{"compound": "monoclinic SrAsH", "space_group": "P2_1/m, monoclinic", "system": "+0.8% biaxial strain in the (010) plane", "method": "rVV10+SOC", "ΔE vs. the undeformed cell [meV/atom]": 0.590, "mean in-plane stress (negative in compression) [GPa]": 0.514}
{"compound": "Cs2K2BeBi2", "space_group": "R-3m", "method": "PBEsol", "orientationally averaged effective hole mass (harmonic average) [m_e]": 1.165, "isotropic shear modulus μ (Hill approximation) [GPa]": 2.75, "VRH-averaged elastic modulus E [GPa]": 7.65, "C11 [GPa]": 18.39, "C12 [GPa]": 7.33}
{"compound": "orthorhombic Ti2HfN2", "space_group": "Immm, orthorhombic", "method": "HISS", "DOS within ~0.2 eV of EF [states/eV per atom]": 0.260}
{"compound": "ScAlO3", "space_group": "P21/m", "method": "LDA", "remark": "doubtful", "orientationally averaged effective hole mass (harmonic average) [m_e]": 2.241}
{"compound": "hexagonal Ga2CuAuO4", "space_group": "P-6m2, hexagonal", "method": "r²SCAN+D4", "orientationally averaged effective hole mass (harmonic average) [m_e]": 0.461}
{"compound": "tetragonal Bi2MgO6", "space_group": "P4_2/mnm, tetragonal", "system": "+1% uniaxial strain along [001]", "method": "PET-OMat-S+D3(BJ) (machine-learned potential)", "remark": "without LO-TO splitting", "highest phonon wavenumber at q = 0 (without LO–TO splitting) [1/cm]": 640}
{"compound": "fluorite-type Sn2Pt", "system": "+2% biaxial strain in the (111) plane", "method": "PBEsol", "DOS within ~0.2 eV of EF [states/eV per atom]": 0.370, "mean Fermi velocity ⟨vF⟩ [10⁵ m/s]": 8.441, "ΔE vs. the undeformed cell [meV/atom]": 7.867, "mean in-plane stress (negative in compression) [GPa]": 2.726}
{"compound": "orthorhombic AuZnRbS2", "space_group": "Cmme, orthorhombic", "method": "MACE-MPA-0 (machine-learned potential)", "remark": "without LO-TO splitting", "highest phonon wavenumber at q = 0 (without LO–TO splitting) [1/cm]": 325}
{"compound": "rhombohedral Cs2SN2", "space_group": "R-3m, rhombohedral", "method": "AM05", "bulk elastic modulus [GPa]": 17}
{"compound": "trigonal In2NAs", "space_group": "P3m1, trigonal", "system": "+3% biaxial strain in the (10-10) plane", "method": "r2SCAN", "volume [Å^3/atom]": 22.2}
{"compound": "tetragonal VCaO2H", "space_group": "P4/mmm, tetragonal", "method": "PBEsol", "remark": "not the ground state; doubtful", "lowest zone-centre optic mode frequency (negative when imaginary) [1/cm]": 153.6}
{"compound": "HfTiMoAu", "space_group": "P4mm", "method": "PBEsol", "lowest zone-centre optic mode frequency (negative when imaginary) [1/cm]": 97.28}
{"compound": "tetragonal Ag5MgSr", "space_group": "I-4m2, tetragonal", "method": "PBEsol", "formation enthalpy [eV/atom]": -0.21}
{"compound": "CrB-type ScSi", "system": "-3% uniaxial strain along [010]", "method": "HISS", "volume [Å^3/atom]": 17.5}
{"compound": "tetragonal Rh2TaMg", "space_group": "P4/mmm, tetragonal", "method": "PET-OMat-S (machine-learned potential)", "C44 [GPa]": 64.91, "Poisson's ratio from the Hill-averaged bulk and shear moduli": 0.315, "polycrystalline longitudinal elastic wave velocity vl [km/s]": 4.289, "speed of sound (shear waves, polycrystal) [km/s]": 2.231, "Debye temperature from elastic constants [K]": 295.4}
{"compound": "B3GaP4", "space_group": "P3m1", "method": "SevenNet-0 (machine-learned potential)", "remark": "without LO-TO splitting", "highest phonon wavenumber at q = 0 (without LO–TO splitting) [1/cm]": 671}
{"compound": "tetragonal Al2W2Ti", "space_group": "P4/mbm, tetragonal", "method": "r2SCAN", "volume [Å^3/atom]": 15.4}
{"compound": "hexagonal AuMgAs", "space_group": "P6_3mc, hexagonal", "method": "r2SCAN", "computed band gap [eV]": 0.00}
{"compound": "trigonal Pb3GeSn2", "space_group": "P3m1, trigonal", "method": "PET-OMat-S (machine-learned potential)", "formation enthalpy [eV/atom]": 0.19}
{"compound": "tetragonal HgCdMgS3", "space_group": "P-4m2, tetragonal", "method": "optB88-vdW", "computed band gap [eV]": 0.95}
{"compound": "monoclinic Tl2YLaTeS3", "space_group": "Pm, monoclinic", "method": "r2SCAN", "static k value": 20.3}
{"compound": "monoclinic AlPdTe4", "space_group": "C2/m, monoclinic", "system": "-2.4% biaxial strain in the (001) plane", "method": "optB88-vdW", "DOS within ~0.2 eV of EF [states/eV per atom]": 0.462, "ΔE vs. the undeformed cell [meV/atom]": 7.965, "mean in-plane stress (negative in compression) [GPa]": -2.051}
{"compound": "cubic RhAsSe", "space_group": "P2_13, cubic", "system": "+0.75% biaxial strain in the (111) plane", "method": "PBEsol", "ΔE vs. the undeformed cell [meV/atom]": 1.594, "mean in-plane stress (negative in compression) [GPa]": 1.946}
{"compound": "tetragonal Zn3BeS4", "space_group": "I-42m, tetragonal", "method": "PET-OMat-S (machine-learned potential)", "bulk elastic modulus [GPa]": 75}
{"compound": "cubic GaSr3O", "space_group": "Pm-3m, cubic", "method": "MACE-MPA-0 (machine-learned potential)", "formation enthalpy [eV/atom]": -1.28}
{"compound": "tetragonal Al2InBN4", "space_group": "P-42m, tetragonal", "system": "+2% biaxial strain in the (001) plane", "method": "PBEsol", "volume [Å^3/atom]": 10.4}
{"compound": "triclinic Mg6SO3Se2", "space_group": "P1, triclinic", "system": "+3% biaxial strain in the (100) plane", "method": "DD-RSH-CAM", "computed direct gap Eg,dir [eV]": 3.399}
{"compound": "monoclinic In2S3", "space_group": "C2/m, monoclinic", "experiment": "In2S3 (R-3c): volume 21.83 Å³/atom (diffraction)", "method": "SCAN+rVV10", "volume [Å^3/atom]": 22.7}
{"compound": "rhombohedral ZnCuIrSr", "space_group": "R3m, rhombohedral", "method": "PET-OMAD-S (machine-learned potential)", "volume [Å^3/atom]": 20.7}
{"compound": "tetragonal Zn6PdCa", "space_group": "P4/mmm, tetragonal", "method": "MACE-MPA-0 (machine-learned potential)", "isotropic shear modulus μ (Hill approximation) [GPa]": 10.76, "VRH-averaged elastic modulus E [GPa]": 30.20, "C11 [GPa]": 65.72, "C12 [GPa]": 38.07, "C13 [GPa]": 50.01, "C33 [GPa]": 69.29}
{"compound": "NaAl2S3I", "space_group": "Cm", "system": "on the lattice of AgAl2S3I", "method": "PBEsol", "remark": "without LO-TO splitting", "highest phonon wavenumber at q = 0 (without LO–TO splitting) [1/cm]": 481}
{"compound": "orthorhombic ZnNiPdCa2", "space_group": "Imm2, orthorhombic", "system": "at 5 GPa", "method": "r²SCAN+rVV10", "computed band gap [eV]": 0.00}